{"compound": "Pt2Si", "space_group": "I4/mmm", "system": "-3% biaxial strain in the (001) plane", "method": "PET-MAD-S 1.6 (machine-learned potential)", "remark": "doubtful", "strain-induced change in total energy [meV per atom]": 3.976, "average of the two in-plane principal stresses (tension taken as positive) [GPa]": -2.929}
{"compound": "nickeline (nickel arsenide)", "experimental value": "a = 3.6, c = 5 Å (NiAs type), density = 7.78 g/cm³ (nickeline, from specific gravity)", "method": "DFT-PBEsol", "unit-cell parameter a [angstrom]": 3.600, "cell length c [angstrom]": 4.940, "density [g cm⁻³]": 8.003, "mean distance to the closest neighbouring atom [angstrom]": 2.418, "shortest bond length from As to its first coordination sphere [angstrom]": 2.418, "maximum first-shell bond length around arsenic [angstrom]": 2.418}
{"compound": "fcc Ca", "space_group": "Fm-3m", "system": "-4.5% biaxial strain in the (001) plane", "experimental value": "unstrained Ca (Fm-3m): volume = 43.63 Å³/atom (299 K, diffraction)", "method": "DFT-PBEsol", "atomic volume [A^3/atom]": 38.9}
{"compound": "MoSi2-type Hf₂Cu", "space_group": "I4/mmm", "method": "PET-OMAD-S (machine-learned potential)", "second-order elastic constant C44 [GPa]": 67.46, "isotropic Poisson ratio (VRH)": 0.321, "longitudinal wave speed c_L in a polycrystal [km s⁻¹]": 3.689, "shear sound speed (polycrystalline) [km s⁻¹]": 1.893, "Debye temperature (elastic) [K]": 240.2}